First-principles data

We ran LAK on Bi substituting for Ta (BiTa) in cubic Laves phase TaCr2 (1 of 8 replaced) and found that its substitution energy E_sub is 3.1 eV.
When Re substituting for Ti (ReTi) in NiAs-type TiSe in P6_3/mmc, No. 194 (1 of 18 replaced) is calculated with r²SCAN+SOC (remark: doubtful: it includes the strain energy of another functional's geometry), the substitution energy E_sub is 3.8 eV.
We ran r²SCAN on a neutral native S interstitial (S_i) in La5Pb3S in P6_3/mcm, No. 193 (calculated in a cell of 36 atoms) (remark: doubtful: a reported test of magnetic order or of stability may not show what is said of it) and found that its largest host-atom relaxation distance is 1.067 Å.
When a neutral Hf antisite on the Pt site (HfPt) in HfPtNiZn in I-4m2, No. 119 (calculated in a cell of 32 atoms) is calculated with HSE06, the density of electronic states g(E) within roughly 0.4 eV on either side of the Fermi level is 0.383 states/eV per atom.
When Li2RhAl in F-43m, No. 216 is calculated with PET-OMAD-S (machine-learned potential), the volume is 13 Å^3/atom. In experiments on it, the volume is 13.57 Å³/atom (diffraction).
We ran HSE06 on Te substituting for Mg (TeMg) in normal spinel MgAl2O4 (1 of 8 replaced) (remark: doubtful: two programs disagree under PBEsol) and found that its substitution energy E_sub is 9.4 eV.
When NbCoB2 in Pnma, No. 62 is calculated with PET-OMAD-S (machine-learned potential), the volume is 9 Å^3/atom. Measurements on it find a volume of 9.72 Å³/atom (diffraction).
We ran HSE06 on a neutral Ni vacancy (VNi) (site 1 of 4) in Mg3HfNi8 in Cm, No. 8 (calculated in a cell of 36 atoms) and found that its density of electronic states g(E) within roughly 0.4 eV on either side of the Fermi level is 0.525 states/eV per atom.
When L12 MnNi3 is calculated with optPBE-vdW, the density of electronic states g(E) within roughly 0.4 eV on either side of the Fermi level is 1.158 states/eV per atom, the degree of spin polarisation around E_F is 10.27 % and the max. atomic spin moment m_s is 3.187 μ_B. In the lab, MnNi3 (Pm-3m) shows an ordered moment of 3.5 μB (for Mn, neutron diffraction).
When WMn2Pt9 in P4/mmm, No. 123 is calculated with PBEsol, the density of electronic states g(E) within roughly 0.4 eV on either side of the Fermi level is 0.761 states/eV per atom, the degree of spin polarisation around E_F is 29.07 % and the max. atomic spin moment m_s is 3.849 μ_B.
When Hf2ZrTiSe8 in P2/m, No. 10 is calculated with r²SCAN+D3(BJ), the cell parameter a is 8.888 Å, the cell parameter along the b axis is 3.714 Å and the c is 8.918 Å.
We ran HSE06 on NaO2Cl in C2/c, No. 15 and found that its cell parameter a is 6.562 Å, its cell parameter along the b axis is 6.569 Å and its c is 6.472 Å. As measured, it has b = 6.442 Å (diffraction, on the paper's own axes).
We ran HSEsol on Y2Cu3Zn4Al in P-4m2 and found that its density of electronic states g(E) within roughly 0.4 eV on either side of the Fermi level is 0.426 states/eV per atom.
When I substituting for S (IS) (next to 2 Mo and 1 Ta) in a sheet of TaMoS2Se2 (1 of 12 replaced) is calculated with r²SCAN (remark: doubtful), the work function φ is 5.6 eV.
When MgYAuCu(110) in F-43m, No. 216 (thickness t = 4.7 Å) is calculated with PBEsol, the specific surface energy is 1.1 J/m^2.
When a neutral Co vacancy (VCo) (site 2 of 2) in Sc5Co2Au in Fmmm, No. 69 (calculated in a cell of 32 atoms) is calculated with HISS, the density of electronic states g(E) within roughly 0.4 eV on either side of the Fermi level is 0.617 states/eV per atom.
We ran PBEsol on Cd2Zn5S5Se2 in R3m, No. 160 and found that its calculated maximum gap around the Fermi energy is 1.255 eV and its calculated ε(lowest unoccupied) − ε(highest occupied) is 1.255 eV.
When CsO4Br in I4_1/amd, No. 141 is calculated with SevenNet-l3i5 (machine-learned potential), the volume is 22 Å^3/atom. In the lab, it shows a volume of 20.42 Å³/atom (diffraction).
When a (111) film of Rb2ZrBr6 (about 12 Å thick (on the ordered crystal's own axes), with Tl for the outermost Rb) is calculated with vdW-DF3-opt1, the electron affinity (EA) is 4.2 eV.
We ran PBEsol on Ba2PdAg3Ga4 in P-4m2 and found that its volume is 22 Å^3/atom.
When TlCuBiCl6 in C2 is calculated with PBEsol (remark: doubtful: the gap is so narrow that the bands may be inverted), the harmonic average of the effective mass of holes over crystal directions is 1.160 mₑ.
We ran r²SCAN on B substituting for Ge (BGe) in clinopyroxene MgGeO3 (with 25% boron) and found that its total magnetic moment per cell is 1 μ_B and its max. atomic spin moment m_s is 0.617 μ_B.
When S substituting for N (SN) (site 3 of 3) in AlB3N3As in Pm, No. 6 (1 of 12 replaced) is calculated with HSE06, the density of electronic states g(E) within roughly 0.4 eV on either side of the Fermi level is 0.146 states/eV per atom.
When Pb substituting for Ga in Cr2GaC MAX phase in P63/mmc (1 in 8) is calculated with r²SCAN (remark: doubtful), the density of electronic states g(E) within roughly 0.4 eV on either side of the Fermi level is 0.540 states/eV per atom, the degree of spin polarisation around E_F is 18.62 % and the total magnetic moment per cell is 21.81 μ_B.